DFT results

crystal	space group	system	method	remark	result	expt.
BaSrTi2O6	R3m, #160	neutral Sr vacancy defect, cell size N_atoms = 40	revPBE	-	theoretical maximum gap around the Fermi energy 2.185 eV; theoretical gap between the highest occupied and lowest unoccupied levels 0.000 eV	BaSrTi2O6 (alloy, Pm-3m): band gap = 3.46 eV (film, optical absorption edge)
GeSi2N4	Pm, #6	neutral N vacancy defect (site 1 of 8), cell size N_atoms = 28	PBEsol+D3	doubtful	total spin moment per cell 0.459 μB; max. atomic spin moment ms 0.117 μB	-
HfZrO4	Pc, #7	(010) slab, 5.2 Å thick	revTPSS	-	ionization potential 7.28 eV	-
Ta2O5	Cmmm, #65	neutral native O interstitial, 28-atom supercell, O-rich conditions	SevenNet-l3i5 (machine-learned potential)	-	E_form 1.02 eV	-
ZnGa2S4	R-3m, #166	isolated sheet, 2-layer stack	HSEsol	-	electron affinity (EA) 3.79 eV	-
MnAsS3	-	isolated sheet	DFT-r2SCAN	not the ground state; doubtful: the result may owe much to the strain of another method's geometry	max. atomic spin moment ms 2.963 μB	-
ZnSiN2	R3m, #160	-	PET-OMat-S+D3(BJ) (machine-learned potential)	-	bulk modulus B 174 GPa	-
TiMo3Al3	R3, #146	vanadium atom occupying a Ti lattice site, sublattice concentration 1/5	DFT (LDA)	-	a 11.62 Å; c lattice constant 2.675 Å; ⟨dNN⟩ (dopant site, 11-fold coordination) 2.693 Å; change in cell volume per atom -0.555 %	-